{"compound": "CsLaTe2 (cesium lanthanum telluride)", "space_group": "R-3m", "system": "(11-20) facet, t_film = 9.4 Å", "method": "r2SCAN+D3(BJ)-ATM", "computed direct band gap [eV]": 2.034}
{"compound": "CdSnO2 (cadmium tin oxide)", "space_group": "P21/m", "method": "HSE12", "computed direct band gap [eV]": 2.237}
{"compound": "CaAgBi", "space_group": "P63mc", "method": "hybrid DFT (HSE06)", "remark": "doubtful: the gap is so narrow that the bands may be crossed or inverted", "computed direct band gap [eV]": 0.160}
{"compound": "CaHgBr2 (calcium mercury bromide)", "space_group": "R-3m", "system": "(11-20) facet, t_film = 8.3 Å", "method": "DFT (r2SCAN)", "computed direct band gap [eV]": 2.736}
{"compound": "MgLaCuP2 (magnesium lanthanum copper phosphide)", "space_group": "P3m1", "system": "(11-20) facet, t_film = 8.2 Å", "method": "mBEEF", "computed direct band gap [eV]": 1.480}
{"compound": "Cs2PdI2Cl4", "space_group": "I4/mmm", "system": "(100) facet, t_film = 8.0 Å", "method": "DFT (PBEsol)", "computed direct band gap [eV]": 1.214}
{"compound": "ScCuOS", "space_group": "P4/nmm", "method": "HLE17", "computed direct band gap [eV]": 2.124}
{"compound": "Tl5Cl3Br2", "space_group": "C2/m", "method": "hybrid DFT (HSE06)", "computed direct band gap [eV]": 3.167}
{"compound": "Bi2STeI2", "space_group": "Pm", "system": "2D form, 1-layer-thick film", "method": "r2SCAN+D3(BJ)", "computed direct band gap [eV]": 2.107}
{"compound": "MgHg2Se3", "space_group": "Imm2", "method": "GW (G₀W₀@r2SCAN)", "computed direct band gap [eV]": 0.918}
{"compound": "Sr3SeTe2", "space_group": "Immm", "method": "HSEsol", "computed direct band gap [eV]": 3.010}
{"compound": "BeTl2GeTe4", "space_group": "I-42m", "system": "(001) facet, t_film = 9.8 Å", "method": "HSEsol", "computed direct band gap [eV]": 0.849}
{"compound": "wurtzite cadmium oxide", "lab value": "CdO (Fm-3m): smallest direct gap = 2.26 eV (polycrystal, optical, degenerate n-type, annealed at 900 C, Burstein-shifted, photocurrent spectroscopy)", "method": "hybrid DFT (HSE06)", "computed direct band gap [eV]": 1.101}
{"compound": "AgBr3 (silver bromide)", "space_group": "R-3m", "system": "(11-20) facet, t_film = 6.3 Å", "method": "DFT (PBEsol)", "computed direct band gap [eV]": 0.726}
{"compound": "BeCd2SeTe2", "space_group": "Imm2", "system": "(010) facet, t_film = 8.5 Å", "method": "HSEsol", "computed direct band gap [eV]": 1.955}
{"compound": "Ba2InO3F", "space_group": "P4/nmm", "system": "(100) facet, t_film = 8.3 Å", "method": "hybrid DFT (HSE06)", "computed direct band gap [eV]": 3.167}
{"compound": "In2Ga3As2Sb3", "space_group": "Imm2", "system": "(010) facet, t_film = 8.6 Å", "method": "hybrid DFT (HSE06)", "computed direct band gap [eV]": 0.953}
{"compound": "Y2Ti2O5S2", "space_group": "I4/mmm", "lab value": "band gap = 1.9 eV (Ruddlesden-Popper type layered perovskite, tetragonal, powder, UV-vis diffuse reflectance spectroscopy)", "method": "HISS", "computed direct band gap [eV]": 2.492}
{"compound": "PbBi2Po4", "space_group": "R-3m", "system": "sheet, 1 layer", "method": "hybrid DFT (HSE06)", "computed direct band gap [eV]": 1.200, "orientationally averaged effective hole mass (harmonic average) [m_0]": 0.223}
{"compound": "RbIn4I5", "system": "(100) film, about 11 Å thick ({310} on the underlying cubic axes), with Li for the outermost In", "method": "HSEsol", "computed direct band gap [eV]": 2.539}
{"compound": "BaIn2Te4", "space_group": "P4/nbm", "system": "(100) surface, 12.7 Å film", "method": "HSE12", "computed direct band gap [eV]": 2.281}
{"compound": "BaSrNCl", "space_group": "R3m", "system": "(11-20) facet, t_film = 7.9 Å", "method": "HSE12s", "computed direct band gap [eV]": 1.547}
{"compound": "Ga3NPAs", "space_group": "Imm2", "system": "(010) surface, 7.4 Å film", "method": "hybrid DFT (HSE06)", "computed direct band gap [eV]": 0.787}
{"compound": "Rb2PdP2 (rubidium palladium phosphide)", "space_group": "Cmcm", "method": "HSEsol", "computed direct band gap [eV]": 2.067}
{"compound": "RbAgF2 (rubidium silver fluoride)", "space_group": "R-3m", "system": "(10-10) facet, t_film = 5.9 Å", "method": "DFT (PBEsol)", "computed direct band gap [eV]": 2.138}
{"compound": "NaAlP2Se6", "space_group": "C2", "system": "2D form, layer count 3", "method": "HSE12", "remark": "doubtful: differences from other cells or methods may come from unequal k-meshes, smearings or other settings", "computed direct band gap [eV]": 3.441}
{"compound": "In2Ga2S5Se", "space_group": "C2", "system": "(100) facet, t_film = 18.6 Å", "method": "sX-LDA", "remark": "doubtful: the cells may differ in a second way, such as a distortion that only some of them made, so their differences needn't come from the stated change", "computed direct band gap [eV]": 1.538}
{"compound": "As2S2Se", "space_group": "P21/c", "system": "2D form, layer count 2", "method": "HSE06+D3", "computed direct band gap [eV]": 2.628, "orientationally averaged effective hole mass (harmonic average) [m_0]": 1.681}
{"compound": "In6HgTe4 (indium mercury telluride)", "space_group": "P-1", "system": "(110) facet, t_film = 8.1 Å", "method": "hybrid DFT (HSE06)", "computed direct band gap [eV]": 0.962}
{"compound": "Y4N2Te3", "space_group": "C2/m", "system": "(010) facet, t_film = 4.0 Å", "method": "HSEsol", "computed direct band gap [eV]": 2.909}
{"compound": "CsIF", "space_group": "I4/mmm", "method": "r2SCAN+SOC", "computed direct band gap [eV]": 2.109}
{"compound": "SrBiBS4", "space_group": "C2/m", "method": "r2SCAN+D3(BJ)-ATM+SOC", "computed direct band gap [eV]": 1.976}